MnLi2Cl5 (Cm) / r²SCAN+U / volume: 23 Å³/atom
In6Ga8Sn (R-3) / r2SCAN / volume: 24 Å³/atom
Co3Nb3N (Fd-3m) / r2SCAN / volume: 13 Å³/atom
AgAl6 (R-3) / r2SCAN / volume: 16 Å³/atom
SnAuBa2 (P21/m) / r2SCAN / volume: 37 Å³/atom
PtMo3Ta4 (Pmmm) / r2SCAN / volume: 17 Å³/atom
RhMgB (P6222) / r2SCAN / volume: 12 Å³/atom
La2TiRh4P3 (P-4m2) / r2SCAN / volume: 17 Å³/atom
Ti5VGa2 (P-4m2) / r2SCAN / volume: 16 Å³/atom
AgCa6Si2 (Immm) / r2SCAN / volume: 29 Å³/atom
ZrCu3Fr2F12 (R-3m) / r2SCAN / volume: 17 Å³/atom
Zr2Pd2Cu2InAl (P-4m2) / r2SCAN / volume: 16 Å³/atom
ordered Mg0.25Zn0.75Pt (I4/mmm) / r2SCAN / volume: 14 Å³/atom
MnSr6N5 (P63/mcm) / r2SCAN / volume: 21 Å³/atom
In12Ag7Sr2 (P-6) / r2SCAN / volume: 24 Å³/atom
PdCoRb2O4 (Amm2) / r²SCAN+U / volume: 20 Å³/atom
Rh4Zr3Mg (R-3m) / r2SCAN / volume: 17 Å³/atom
ScHfGa2 (Amm2) / r2SCAN / volume: 19 Å³/atom
Mg2Ni3Zn (P63/mmc) / r2SCAN / volume: 13 Å³/atom
Cu2Pd9Te (P4/mmm) / r2SCAN / volume: 15 Å³/atom
ordered Mg2In2.5Al0.5 (P4/m) / r2SCAN / volume: 23 Å³/atom
Cs2Ce2SnS6 (C2/m) / r²SCAN+rVV10 / volume: 32 Å³/atom
WPd6Cu5 (Cmmm) / r2SCAN / volume: 14 Å³/atom
HfHo3Rb3S8 (R-3m) / r²SCAN+rVV10 / volume: 27 Å³/atom
Rb3Na2TlBi2 (P3m1) / r²SCAN+rVV10 / volume: 40 Å³/atom
Ga3PdY (Pnma) / r2SCAN / volume: 19 Å³/atom
Sc6P2N (P21/c) / r2SCAN / volume: 18 Å³/atom
Yb2PdB2O6 (P-1) / r2SCAN / volume: 12 Å³/atom
Al5Ag3Ba (Cmcm) / r2SCAN / volume: 21 Å³/atom
Ti2ScB6 (P6/mmm) / r2SCAN / volume: 9 Å³/atom
C5H9BCl3CuNO3 (Cc) / r²SCAN+rVV10 / volume: 11 Å³/atom [experiment: volume = 11.38 Å³/atom (100 K, diffraction)]
FeSb2O3Br2 (P-1) / r²SCAN+U+rVV10 / volume: 21 Å³/atom